Computed values

r2SCAN predicts that β-CrPO4 (Cmcm) (ε_biax = +3% in the (001) plane, all other strains zero) (remark: not the ground state) has a hole effective mass mh* harmonically averaged over directions of 2.261 m_0, a largest atomic spin magnetic moment of 2.875 Bohr magnetons, a strain energy of 20.06 meV per atom and a mean in-plane stress σ∥ (positive = tensile) of 10.45 GPa. When CrPO4 (Cmcm) is measured, the ordered moment is 2.55 μB (for Cr, give or take 0.1, at 5 K, by neutron diffraction, on a powder).
PBE predicts that LiZnN (P-43m) has a hole effective mass mh* harmonically averaged over directions of 0.361 m_0, a Hill-averaged shear modulus GH of 65.45 GPa, a Hill Young's modulus EH of 161.3 GPa, a largest normal-mode wavenumber at the simulation cell's Brillouin-zone center of 515.4 1/cm, a total energy with respect to the F-43m-ordered phase of 66.81 meV per atom and a Poisson's ratio (Voigt–Reuss–Hill average) of 0.232.
PBE+D3(BJ) predicts that WMo3S6Se2 (Cm) (+4.5% isotropic strain within the (100) plane) (remark: doubtful: the gap is so narrow that the bands may be inverted) has a hole effective mass mh* harmonically averaged over directions of 0.611 m_0.
PBE predicts that cubic CsPbBr3 (Pm-3m) has a hole effective mass mh* harmonically averaged over directions of 0.176 m_0. In experiments on CsPbBr3 (Pnma), the hole mass is 0.24 m_e (single crystal, angle-resolved photoelectron spectroscopy).
PBE predicts that thortveitite-type Cd2As2O7 (+1.5% isotropic strain within the (001) plane) (remark: doubtful: the differences between the cells may be largely numerical noise or rounding) has a hole effective mass mh* harmonically averaged over directions of 1.742 m_0.
GFN1-xTB (tight binding) gives W4S7Se (P3m1) a hole effective mass mh* harmonically averaged over directions of 0.757 m_0.
PBEsol gives Ba2LaNbO6 (C2/m) (remark: doubtful) a hole effective mass mh* harmonically averaged over directions of 3.341 m_0.
PBE gives CsPbIF2 (P4/mmm) a hole effective mass mh* harmonically averaged over directions of 0.298 m_0, a Hill-averaged shear modulus GH of 10.12 GPa, a Hill Young's modulus EH of 26.76 GPa, an elastic stiffness constant C11 of 55.19 GPa and an elastic stiffness constant C12 of 27.91 GPa.
PBE predicts that BP (R-3m) has a hole effective mass mh* harmonically averaged over directions of 0.264 m_0.
revTPSS predicts that TaNbN2 (C2) (-3.6% uniaxial strain parallel to [100]) has a hole effective mass mh* harmonically averaged over directions of 0.766 m_0, a strain energy of 30.29 meV per atom and a uniaxial normal stress (compression negative) of -25.07 GPa.
LDA predicts that KCuZrS3 (Cmcm) (+1% isotropic strain within the (100) plane) has a hole effective mass mh* harmonically averaged over directions of 0.445 m_0, a strain energy of 1.584 meV per atom and a mean in-plane stress σ∥ (positive = tensile) of 1.222 GPa.
rVV10 gives MoAsF (R3m) (remark: doubtful) a hole effective mass mh* harmonically averaged over directions of 1.994 m_0.
TPSS gives PbTi2SnO6 (P4/mmm) a hole effective mass mh* harmonically averaged over directions of 0.392 m_0.
r2SCAN predicts that proustite Ag3AsS3 has a hole effective mass mh* harmonically averaged over directions of 0.548 m_0.
PBE gives pyrochlore Pb2Ta2O7 (Fd-3m) (at 12 GPa) a hole effective mass mh* harmonically averaged over directions of 1.898 m_0.
mBJ gives NaY2FeO6 (R-3) (-1.5% uniaxial strain parallel to [0001]) a hole effective mass mh* harmonically averaged over directions of 1.124 m_0 and a largest atomic spin magnetic moment of 2.469 Bohr magnetons.
r2SCAN+rVV10 gives ZnBi2SnO6 (Cm) a hole effective mass mh* harmonically averaged over directions of 1.139 m_0.
PBEsol gives ScLuAl2O6 (P-3m1) a hole effective mass mh* harmonically averaged over directions of 1.185 m_0.
PBEsol gives MnS (R-3m) (+3.6% isotropic strain within the (0001) plane) a hole effective mass mh* harmonically averaged over directions of 0.241 m_0, a largest atomic spin magnetic moment of 3.994 Bohr magnetons and a mean in-plane stress σ∥ (positive = tensile) of 4.841 GPa. Experiment gives unstrained MnS (α, Fm-3m) an ordered moment of 5 μB (for Mn, 4.2 K).
PBE predicts that Mg2Zn3O5 (Cm) (remark: doubtful) has a hole effective mass mh* harmonically averaged over directions of 0.727 m_0.
optB88-vdW gives InScAsCl (R3m) (in the unit cell of InGaAsCl) (remark: doubtful) a hole effective mass mh* harmonically averaged over directions of 2.217 m_0.
WC gives Al2PAs (P-4m2) a hole effective mass mh* harmonically averaged over directions of 0.283 m_0.
PBEsol gives Na2ZnSnO4 (C222_1) a hole effective mass mh* harmonically averaged over directions of 1.265 m_0.
PBE predicts that Al3B2P2As3 (R3m) (-3% isotropic strain within the (11-20) plane) (remark: doubtful: the gap is so narrow that the bands may be inverted) has a hole effective mass mh* harmonically averaged over directions of 0.354 m_0.